{"formula": "CaTi2GeO6", "sg": "Fm-3m", "case": "under an applied pressure of 3 GPa", "xc": "optB88-vdW", "remark": "doubtful", "directionally averaged hole effective mass (harmonic mean) [m_0]": 1.270}
{"formula": "magnesium zirconium sulfide (MgZrS3)", "sg": "P1", "xc": "AM05", "E_form [eV per atom]": -1.40}
{"formula": "W2MoS3Se3", "case": "sheet, strained +2% along both in-plane axes", "xc": "PBE", "mean NN distance [Å]": 2.468, "thickness between the outermost atoms [Å]": 3.385, "smallest first-neighbour distance of sulfur [Å]": 2.412, "distance from sulfur to the furthest atom in its first coordination sphere [Å]": 2.443}
{"formula": "Cr-Fe-Ni compound CrFeNi2", "sg": "Pmmm", "case": "(001)-plane biaxial strain: +1.6%", "xc": "PBE", "electronic DOS in a window of about ±0.4 eV centered on the Fermi energy [states/eV per atom]": 1.061, "largest local magnetic moment (spin contribution) [Bohr magnetons]": 2.569, "strain energy [meV per atom]": 6.673, "average in-plane stress (tensile positive) [GPa]": 6.141}
{"formula": "Heusler MnCo2Ge", "case": "in the unit cell of MnCo2Si", "xc": "PBEsol", "elastic stiffness constant C12 [GPa]": 238.6, "elastic stiffness constant C44 [GPa]": 172.9, "largest local magnetic moment (spin contribution) [Bohr magnetons]": 2.857, "Poisson's ratio (Voigt–Reuss–Hill average)": 0.314, "polycrystalline P-wave velocity [km/s]": 6.912, "transverse elastic wave velocity in the polycrystal [km/s]": 3.600, "measured": "unstrained MnCo2Ge (Fm-3m): ordered moment = 3.61 μB (for Mn, spin moment, neutron scattering)"}
{"formula": "tungsten molybdenum nitride (W3Mo5N8)", "sg": "P-6m2", "xc": "LDA", "remark": "doubtful: it includes the strain energy of another functional's geometry", "E_form [eV per atom]": -0.96}
{"formula": "ZnSnO3 (zinc metastannate)", "sg": "C2/m", "case": "ε_[010] = +2.4%, uniaxial", "xc": "rigid-ion Morse (force field)", "atomic volume [Å³/atom]": 12.2}
{"formula": "TiBiFe2O6", "sg": "R3", "xc": "rSCAN", "remark": "doubtful: it includes the strain energy of another functional's geometry", "E_form [eV per atom]": -1.91}
{"formula": "tetragonal PbTiO3", "sg": "P4mm", "case": "-1.5% biaxial strain in the (001) plane", "xc": "GW (G₀W₀@PBE)", "calculated min. direct gap [eV]": 4.232}
{"formula": "rutile vanadium dioxide", "sg": "P42/mnm", "xc": "MACE-MPA-0 (machine-learned potential)", "atomic volume [Å³/atom]": 10.3, "measured": "volume = 9.77 Å³/atom (diffraction)"}
{"formula": "Mg2ZrSiO6", "sg": "R3", "xc": "RPBE", "m_e* [m_0]": 1.10}
{"formula": "tungsten molybdenum selenide (WMoSe4)", "sg": "P-6m2", "xc": "B3PW91", "calculated E_g [eV]": 1.71, "measured": "Mo0.5W0.5Se2 (monolayer, P63/mmc): optical gap = 1.63 eV (monolayer, 12 K, photoluminescence)"}
{"formula": "potassium tantalum niobium oxide (K3TaNb2O9)", "sg": "Cm", "case": "(001)-plane biaxial strain: +3%", "xc": "PBE", "calculated E_g [eV]": 2.29}
{"formula": "hafnium zirconium oxide (HfZr3O8)", "sg": "Pmm2", "case": "(010)-plane biaxial strain: +1%", "xc": "PBE", "distance from hafnium to the furthest atom in its first coordination sphere [Å]": 2.075, "ε_⊥ (normal to the (010) plane) [%]": -0.785}
{"formula": "NbSi5C3Ge3", "sg": "P3m1", "case": "(0001)-plane biaxial strain: +1.2%", "xc": "PBEsol", "electronic DOS in a window of about ±0.4 eV centered on the Fermi energy [states/eV per atom]": 0.280}
{"formula": "CsCl-type cobalt aluminide", "case": "(001)-plane biaxial strain: +1%", "xc": "PET-OMat-S (machine-learned potential)", "atomic volume [Å³/atom]": 11.7}